Calculated properties

compound & space group & system & method & mean atomic volume [Å³ per atom] & experimental value \\
\hline
cubic CsO4Cl & - & - & LDA & 17.5 & volume 21.01 Å³/atom (diffraction) \\
Mo3Cu & Cmmm & - & PBEsol & 14.5 & - \\
Sr4Ag & Pm-3m & - & LDA & 44.5 & - \\
Cd3ZnS3Te & Pm & +0.5% biaxial strain in the (010) plane & PBEsol & 25.5 & - \\
cubic boron arsenide & - & - & GFN1-xTB (tight binding) & 13.1 & volume 13.63 Å³/atom (diffraction) \\
Ga3AlAsN3 & Pm & - & r2SCAN & 13.7 & - \\
tetragonal La3AuGa2 & P4/mmm, #123 & -1.5% equibiaxial strain in (001) & optPBE-vdW & 27.1 & - \\
tetragonal Na2Te (sodium telluride) & P4/nmm, #129 & - & HSE06 & 29.9 & Na2Te (Fm-3m): volume 32.60 Å³/atom (diffraction) \\
trigonal MgZn7S2O6 & P3m1, #156 & - & LDA & 13.1 & - \\
hexagonal LaIrPt & P-6m2, #187 & - & PET-OMat-S (machine-learned potential) & 22.8 & - \\
TaNbAsP & Pmm2 & -2% biaxial strain in the (001) plane & PBEsol & 16.0 & - \\
TaTi5C4Si2 & P3m1 & - & SevenNet-l3i5 (machine-learned potential) & 12.2 & - \\